PET-OMat-S+D3(BJ) (machine-learned potential) gives Ba2SnTiO6 in Fm-3m (-2% biaxial strain in the (001) plane) a volume of 13.3 Å³ per atom.
MACE-MPA-0 (machine-learned potential) predicts that Rb2NiTe2 in Immm (+2% uniaxial strain along [010]) has a volume of 35.2 Å³ per atom.
GGA-PBEsol gives niccolite (NiAs) (+2% biaxial strain in the (10-10) plane) a volume of 14.1 Å³ per atom. When unstrained NiAs (P63/mmc) is measured, the volume is 14.07 Å³/atom (diffraction).
r2SCAN+rVV10 gives Ru2IrNi in P-6m2 a volume of 13.0 Å³ per atom.